HSE06 predicts that ilmenite NiTiO3 (R-3) has a mean atomic volume of 10.0 Å³ per atom. Experiment gives it a volume of 10.11 Å³/atom (diffraction).

PET-MAD, on structures that it relaxed and DFT didn't gives the RuRe3Ti5(110) surface (No. 107) (remark: on (110), next to Re and Ti) a MLIP activation barrier E_a for dissociation of adsorbed CH4 at MLIP-optimized geometries of 0.23 eV and a transition-state energy E_TS for dissociative adsorption of CH4 (ML force field for both relaxation and energies) of -0.06 eV.

r²SCAN predicts that Re10VTiN6 (No. 187) has a mean atomic volume of 11.2 Å³ per atom.

HSE06 gives LiMg14InSeS15 (P4mm) a mean atomic volume of 17.9 Å³ per atom.

r²SCAN predicts that Zn3Ag3Sc4 (No. 123) has a formation energy of -0.31 eV atom⁻¹.

r2SCAN+rVV10 gives NbTaO5 (No. 26) a density ρ of 6.86 g/cm³, an energy above the lowest-energy combination of other phases of 33 meV atom⁻¹ and a crystal binding energy relative to isolated atoms of 7.19 eV atom⁻¹.

r2SCAN+rVV10 predicts that the (121) surface of needle-like SrHfSe3 (Pnma) has a surface formation energy of 0.74 J/m^2.

r²SCAN predicts that Au4Ti4N3 (No. 166) has a density ρ of 11.73 g/cm³, an energy above the lowest-energy combination of other phases of 31 meV atom⁻¹, a crystal binding energy relative to isolated atoms of 5.42 eV atom⁻¹ and a density of states at the Fermi level of 0.42 per eV per atom.

r²SCAN predicts that the MnV2Zr3Ge3(001) surface (No. 59) has a surface formation energy of 1.90 J/m^2.

r²SCAN gives RbCuO (I4/mmm) a bulk modulus of 31 GPa.

r2SCAN+D4 gives PtGe2Te2I2Cl2 (No. 164) a formation energy of -0.50 eV atom⁻¹.

r2SCAN+rVV10 predicts that ZrY4N4F2 (No. 164) has a density ρ of 5.95 g/cm³, an energy above the lowest-energy combination of other phases of 42 meV atom⁻¹, a crystal binding energy relative to isolated atoms of 6.58 eV atom⁻¹ and a density of states at the Fermi level of 0.19 per eV per atom.

r2SCAN, against HSE06's band edges gives a K_i center in scandium aluminate perovskite a defect donor level below the conduction band edge of 2.66 eV and a min(E_T − E_V, E_C − E_T) for the deepest defect level of 2.66 eV.

r2SCAN+rVV10 gives AgBiS2 (R-3m) (face: (0 0 1), rich: S) a γ_(001) (most stable termination, S-rich limit) of 0.46 J/m^2 and a work function Φ of the lowest-energy (001) surface termination under the most S-rich conditions of 6.28 eV.

r²SCAN predicts that the InHo2Ge2(210) surface (No. 127) has a work function φ of 3.97 eV.

r²SCAN predicts that Pt4BaLi8 (No. 139) has a formation energy of -0.54 eV atom⁻¹.